HSE run on triclinic AlAsGe₁₃Hf₆O₄₂ (P1, triclinic) finished: calculated E_gap = 5.34 eV
HSEsol run on α-B₂O₃ (P3₁21, trigonal) finished: calculated E_gap = 8.44 eV; vs observed: band gap 9.0 eV (α, hexagonal)
r2SCANh run on orthorhombic Ag₁₅Ba₁₆HPSb₁₅ (Amm2, orthorhombic) finished: calculated E_gap = 0.70 eV
r²SCAN run on hexagonal CsHf₃N₄ (P6₃/mmc, hexagonal) finished: calculated E_gap = 0.00 eV
HSE run on monoclinic Cu₂S₃Si (Cc, monoclinic) finished: calculated E_gap = 2.52 eV; vs observed: band gap 2.56 eV (powder)
G0W0 with spin-orbit coupling run on triclinic AsN₃₅Sb₄ (P1, triclinic) finished: calculated E_gap = 3.13 eV
r2SCANh run on triclinic AgLu₁₁O₂₈Ta₄ (P1, triclinic), ISPIN = 1 finished: calculated E_gap = 1.84 eV
r²SCAN run on BaCaSiO4 (Pnma) finished: calculated E_gap = 5.52 eV